S2 Te1 Zn3 (space group P3m1, no. 156) / SevenNet-0 (machine-learned potential) / C44 17.91 GPa / Voigt-Reuss-Hill Poisson ratio ν_VRH 0.350 / polycrystalline longitudinal sound velocity 4.348 km/s / transverse elastic wave velocity in the polycrystal 2.087 km/s / θD from elastic constants 245.1 K
WMoN2 (space group Imm2), +1.2% uniaxial strain along [010] / MACE-MPA-0 (machine-learned potential) / energy relative to the unstrained structure 3.635 meV per atom / uniaxial stress (+ tensile, − compressive) 9.838 GPa
Hf1 N2 Ti1 (space group P4/mmm, no. 123) / PET-MAD-S 1.6 (machine-learned potential) / formation energy per atom -1.93 eV atom⁻¹
Ni2 O3 Pb1 (space group Cmmm, no. 65) / PBEsol (remark: doubtful) / atomic volume 13.3 Å³ per atom
Al4 Ba1 (space group I4/mmm, no. 139), pressure: 4 GPa / PET-OMat-S (machine-learned potential) (remark: without LO-TO splitting) / highest optical phonon frequency at Γ 345 cm⁻¹
PdPt3Si4 (space group Pm), on the lattice of PdNi3Si4 / PBE / DOS near EF (about ±0.2 eV) 0.213 states/eV per atom
SnGe (space group Imm2), +2% uniaxial strain along [010], other dimensions held / PBEsol / DOS near EF (about ±0.2 eV) 0.098 states/eV per atom / energy relative to the unstrained structure 2.931 meV per atom / uniaxial stress (+ tensile, − compressive) 1.771 GPa
Au8 Mg3 Pd1 (space group P-4m2, no. 115) / PBEsol / atomic volume 18.6 Å³ per atom
Al4PAs3 (space group P-43m), +2% uniaxial strain along [001] / HSE06@PBE / calculated smallest valence-to-conduction band gap at the same k-point 1.922 eV
As1 In2 P1 (space group P-4m2, no. 115), ε_biax = -0.8% in the (110) plane / PBEsol / out-of-plane strain normal to (110) 0.886 %
hexagonal Na3Sb (space group P63/mmc) / r²SCAN / a-axis lattice constant 5.327 Å / c 9.486 Å / mass density 2.717 g/cc / mean nearest-neighbour distance 3.116 Å; vs expt.: a = 5.355, c = 9.496 Å (Na3As type), density = 2.68 g/cm³ (hexagonal, calculated from X-ray cell)
Hf1 O6 Pb2 Ti1 (space group Pmm2, no. 25), ε_biax = -1% in the (001) plane / optB88-vdW / calculated electronic band gap 2.49 eV
Hf1 N2 W1 (space group P-6m2, no. 187) / SevenNet-l3i5 (machine-learned potential) (remark: doubtful: it relaxed to a cell whose proportions differ from the given one's by over 8%) / incompressibility 361 GPa
rock salt TiC / PBEsol / atomic volume 9.9 Å³ per atom; vs expt.: volume = 10.13 Å³/atom (diffraction)
MnP-type NiGe, uniaxial strain ∥ [100]: -0.75% / PBE / largest Ge–ligand distance in the first coordination shell 2.522 Å / ⟨ε⊥⟩ 0.268 %
Ge2 La1 Ru2 (space group I4/mmm, no. 139), ε_biax = -2% in the (110) plane / SCAN / DOS near EF (about ±0.2 eV) 0.422 states/eV per atom
Mn1 Pd2 (space group Pnma, no. 62), +1.5% uniaxial deformation along [001], cell otherwise fixed / PBE / net spin moment 0.00 μ_B/atom
SbInSeTe2 (space group R3m) / LDA / atomic volume 28.6 Å³ per atom
anatase HfO2, under +3.6% shear between [110] and [001] / PET-OMat-S+D3(BJ) (machine-learned potential) / energy relative to the unstrained structure 1.417 meV per atom / shear stress τ 0.892 GPa
Mn1 O2 Zn1 (space group Pm, no. 6), lattice fixed to that of CoZnO2 / SCAN / net spin moment 0.00 μ_B/atom
Ti2SnMoS8 (space group C2/m), +1.8% shear strain between [010] and [100] / PBEsol / mean nearest-neighbour distance 2.415 Å / shortest S nearest-neighbour distance 2.395 Å / largest S–ligand distance in the first coordination shell 2.619 Å
Fe2 Mn1 Si1 (space group R-3m, no. 166), ε_biax = -0.75% in the (11-20) plane / PBE (remark: doubtful) / net spin moment 0.00 μ_B/atom; vs expt.: unstrained Fe2 Mn1 Si1 (Fm-3m): saturation moment per atom = 0.55 μB (polycrystal, 3 K, vibrating sample magnetometry)
Ca1 O6 Sr1 Zr2 (space group Pmm2, no. 25) / PBEsol / formation energy per atom -3.50 eV atom⁻¹
Bi1 La1 O6 Sc2 (space group R32, no. 155) / PBEsol / effective mass of electrons 0.48 mₑ
Br2 In1 P2 V1 (space group P-6m2, no. 187), ε_biax = +0.5% in the (0001) plane / LDA / DOS near EF (about ±0.2 eV) 0.579 states/eV per atom / energy relative to the unstrained structure 0.457 meV per atom / average of the two in-plane principal stresses (tension taken as positive) 0.655 GPa
cassiterite (SnO2), ε_biax = +2% in the (001) plane / PET-MAD-S 1.6 (machine-learned potential) / wavenumber of the lowest-lying optical phonon at the Brillouin zone centre (negative if imaginary) 107.9 cm⁻¹
Bi1 In3 O6 (space group R3, no. 146), ε_biax = +1% in the (11-20) plane / PBEsol / atomic volume 13.7 Å³ per atom
Au1 Ga1 Te2 (space group P-3m1, no. 164) / PBEsol / atomic volume 24.2 Å³ per atom
rock salt NiO / HSE06 (remark: not the ground state) / net spin moment 1.00 μ_B/atom
InGa7PAs7 (space group Cm), +3% biaxial strain in the (001) plane / HSE06 (remark: doubtful: the step to a band edge, which was taken from another method's bands, may not hold here) / calculated electronic band gap 0.24 eV
BaCrSb2 (space group I4/mmm), at 4 GPa / LAK / DOS near EF (about ±0.2 eV) 0.605 states/eV per atom / maximum spin magnetic moment on a single atom 3.633 μB
C2 Si1 Ti1 (space group P3m1, no. 156), ε_biax = +1% in the (0001) plane / PBE / atomic volume 11.9 Å³ per atom